According to HSE06, Sr4SbAs3H4 (No. 8) has a V/N of 23.4 A^3/atom.
According to r2SCAN, Rh6CuNiAl4 (No. 139) ((100) in-plane biaxial strain of -2.25%, no out-of-plane cell relaxation) (remark: without LO-TO splitting) has a highest optical phonon frequency at Γ of 405 1/cm.
According to PBEsol, HfTaNbAu (No. 139) has a V/N of 18.1 A^3/atom.
At the PET-OMat-S (machine-learned potential) level, Hf2PdN (No. 166) shows an incompressibility of 171 GPa.
According to SevenNet-0 (machine-learned potential), InAlN2 (Pmc21) (-0.8% biaxial strain in the (010) plane) has a V/N of 13.0 A^3/atom.
At the PBEsol+D3 level, wurtzite boron arsenide (+1% biaxial strain parallel to (10-10)) shows a calculated VBM–CBM gap of 0.86 eV. Experiment gives unstrained BAs (cubic (zinc blende), F-43m) a band gap of 1.82 eV (single crystal, 300 K, UV-visible absorption).
According to rev-vdW-DF2, Rh3Mg2In (No. 123) (remark: doubtful: it includes the strain energy of another functional's geometry) has an E_form of -0.46 eV per atom.
At the HSE06 level, CaAg2Ga4 (No. 139) shows a V/N of 19.5 A^3/atom.
At the HSE06 level, paraelectric barium monoaluminate (+1.5% uniaxial deformation along [0001]) shows an average transverse strain of -0.318 %.
At the SevenNet-0 (machine-learned potential) level, Pt2Zn2Si (No. 164) shows an incompressibility of 150 GPa.
According to PBEsol, W5MoN6 (No. 189) has a density of states N(E) averaged over approximately EF ± 0.4 eV of 0.529 states/eV per atom.
According to r2SCAN, Hf2Ta2C3 (No. 139) has a V/N of 13.2 A^3/atom.
According to rVV10, H2SeCl (No. 1) (pressurized to 4 GPa) has a longest center-to-vertex distance in the Cl coordination polyhedron of 1.348 angstrom and a volumetric strain of -19.67 %.
At the r2SCAN level, ScAgF4 (No. 123) shows a largest normal-mode wavenumber at the simulation cell's Brillouin-zone center of 489.4 1/cm.
According to PBEsol+D3, calcium orthostannate (No. 55) has a V/N of 12.9 A^3/atom. Measurements on Ca2SnO4 (Pbam) find a volume of 13.02 Å³/atom (diffraction).
At the PBEsol level, KLa2NbO6 (No. 12) (+1.5% biaxial strain parallel to (010)) shows a V/N of 15.8 A^3/atom.
According to r2SCAN, InCuSe2 (R-3m) has a V/N of 26.4 A^3/atom. In experiments on InCuSe2 (I-42d), the volume is 24.24 Å³/atom (diffraction).
According to r2SCAN, Ca2Cu2AsSb (No. 187) ((10-10) in-plane biaxial strain of +2.4%, no out-of-plane cell relaxation) (remark: without LO-TO splitting) has a highest optical phonon frequency at Γ of 224 1/cm.
At the r2SCAN+SOC level, ZrAuGa (No. 187) shows a V/N of 18.4 A^3/atom.
According to r2SCAN, TaNb5 (Cmmm) (remark: without LO-TO splitting) has a highest optical phonon frequency at Γ of 184 1/cm.
At the r2SCAN level, YAgSSe (Cmm2) (+2.25% uniaxial strain along [010]) shows a unit-cell parameter a of 9.164 angstrom, a lattice constant b of 9.900 angstrom, a length of lattice vector c of 4.128 angstrom, a mass density of 5.458 g cm⁻³, a mean nearest-neighbour distance of 2.694 angstrom and a shortest Ag nearest-neighbour distance of 2.670 angstrom.
At the SOGGA11-X level, Mg2PN3 (No. 36) (-0.5% uniaxial deformation along [001]) shows a calculated VBM–CBM gap of 7.23 eV. Experiment gives unstrained Mg2PN3 (Cmc21) a band gap of 5.0 eV (powder, diffuse reflectance).
At the r2SCAN level, Mg2SnO4 (Cmc21) shows a mass density of 5.150 g cm⁻³, a mean nearest-neighbour distance of 2.053 angstrom, a unit-cell parameter a of 3.001 angstrom, a lattice constant b of 9.909 angstrom, a length of lattice vector c of 10.03 angstrom and an average Sn-site bond length (6 nearest neighbors) of 2.077 angstrom. Experiment gives Mg2SnO4 (spinel, Fd-3m) a density of 4.864 g/cm³ (X-ray density).
At the PBEsol level, PbCd2Te3 (Pmn21) shows a calculated VBM–CBM gap of 1.17 eV.
At the HISS level, SnZn3Se3Te (No. 156) shows a calculated VBM–CBM gap of 1.13 eV.
According to PET-OMAD-S (machine-learned potential), Ba2Ca6Zn3Ag (No. 107) has a shear modulus (VRH average) of 14.18 GPa, a VRH-averaged elastic modulus E of 35.09 GPa, a largest normal-mode wavenumber at the simulation cell's Brillouin-zone center of 176.2 1/cm, a ΔE_mix vs. P4mm BaCa3Zn2 and P4mm BaCa3Ag2 of -0.179 meV atom⁻¹, a ν (Hill average) of 0.237 and a polycrystalline P-wave velocity of 3.395 km/s.
At the r2SCAN level, GaAlN2 (No. 26) (-1% biaxial strain parallel to (001)) shows a unit-cell parameter a of 3.116 angstrom, a lattice constant b of 5.387 angstrom, a length of lattice vector c of 5.120 angstrom, a mass density of 4.820 g cm⁻³, a mean nearest-neighbour distance of 1.890 angstrom and a shortest N nearest-neighbour distance of 1.874 angstrom.
At the r2SCAN+rVV10 level, HfMoSe3Te (No. 156) shows a softest optical mode frequency at q = 0 (negative if unstable) of 18.95 1/cm.
At the r2SCAN level, CdZn4Se5 (No. 160) shows a V/N of 23.9 A^3/atom.
According to PBEsol, Pd7Ga (No. 225) has a softest optical mode frequency at q = 0 (negative if unstable) of 61.93 1/cm, a dimensionless electron–phonon coupling λel-ph of 0.287 and an electronic mean free path ℓ at room temperature of 5.712 nm.
According to LDA, Tl2SbBi (No. 122) has a V/N of 37.3 A^3/atom.
At the MACE-MPA-0 (machine-learned potential) level, GaSnSb (No. 164) shows a V/N of 32.2 A^3/atom.